Calculated properties

Task: estimate the r²SCAN result for the (1 3 0) Na8Th3ZrTe12 surface in #5.
Answer: surface energy γ 0.40 J/m^2

Task: estimate the vdW-DF-cx result for Rb3Rh2I9 in P63/m.
Answer: density 5.08 g/cc and ΔE vs. competing phases 18 meV atom⁻¹

Q: What does r²SCAN give for Zr2MnIr5B2 in #127?
A: The density is 14.66 g/cc, the ΔE vs. competing phases is 37 meV atom⁻¹, the E_coh is 7.06 eV per atom and the total DOS at the Fermi energy is 0.27 per eV per atom.

Task: estimate the r²SCAN result for SrSn3F12 in #5.
Answer: EST(h⁺) 1.68 eV and STH level depth 3.32 eV

Q: What does HSE give for AgTaO3 in R-3c?
A: The ΔEf is -2.09 eV per atom.

Q: What does DD-RSH-CAM give for ZnTcO3F3 in #31?
A: The calculated Eg (DD-RSH-CAM) is 5.89 eV.

Q: What does r2SCAN+U give for La15Cu16AlO48 in #8?
A: The density is 7.00 g/cc and the ΔE vs. competing phases is 53 meV atom⁻¹.

Task: estimate the r²SCAN result for the (0 1 1) Ta3AlC surface in #63.
Answer: E_vac − EF 4.17 eV

Task: estimate the r²SCAN result for Dy2O3 in #206.
Answer: G-modulus 68 GPa and modulus of elasticity in tension 177 GPa
In the lab, it shows a shear modulus of 65 GPa (ceramic, 298 K, extrapolated to zero porosity) and a Young's modulus of 186 GPa (powder, sonic resonance).

Task: estimate the r²SCAN result for Ca3B2P4 in C2/c.
Answer: calculated energy gap 0.86 eV

Q: What does r2SCAN+D4 give for V2O5 in #87?
A: The ΔEf is -2.46 eV per atom.
Experimentally, V2O5 (Pmmn) has a formation enthalpy of -373 kcal/mol (298 K).

Q: What does r²SCAN give for ZrHS in #129?
A: The average volume per atom is 14.4 Å³ per atom.

Task: estimate the HSE result for NaInSi2P4 in I-4.
Answer: ΔEf -0.24 eV per atom

Q: What does GGA-PBEsol give for Na4Cu6ZnP16 in I-43m?
A: The average volume per atom is 16.8 Å³ per atom.

Q: What does r2SCAN+U give for Li2FeAlO4 in #10?
A: The magnetization M is 0.00 μB/atom.

Q: What does r²SCAN give for the (2 0 1) LaIrO3 surface in #62?
A: The ionization potential (IP) is 3.53 eV.

Q: What does DD-RSH-CAM with spin-orbit coupling give for Ca4BiO6 in #146?
A: The calculated difference between the lowest direct and fundamental band gaps (E_dir − Eg) in DD-RSH-CAM is 0.34 eV.

Q: What does r²SCAN give for CoNi4Zn2Ga2Ge2 in #71?
A: The average volume per atom is 12.6 Å³ per atom.

Task: estimate the r2SCAN+U result for Mg8Mo16O31N in #8.
Answer: G-modulus 44 GPa and modulus of elasticity in tension 120 GPa

Q: What does r²SCAN give for the (0 0 1) KInP2 surface in #19?
A: The surface energy γ is 0.23 J/m^2.

Q: What does r2SCAN+D4 give for the (0001) surface of Au4Bi2Sb3 in P63/mmc?
A: The surface energy γ is 0.44 J/m^2.

Task: estimate the r2SCAN+rVV10 result for Mg2SiS4 in #227.
Answer: density 2.61 g/cc, ΔE vs. competing phases 130 meV atom⁻¹ and E_coh 4.17 eV per atom

Task: estimate the r2SCAN+rVV10 result for CsAuSn14Te14 in I4/m.
Answer: ΔEf -0.28 eV per atom

Task: estimate the r2SCAN+rVV10 result for kotoite (Mg3(BO3)2).
Answer: density 3.14 g/cc, ΔE vs. competing phases -12 meV atom⁻¹ and E_coh 6.11 eV per atom
As measured, it has a density of 3.1 g/cm³ (kotoite).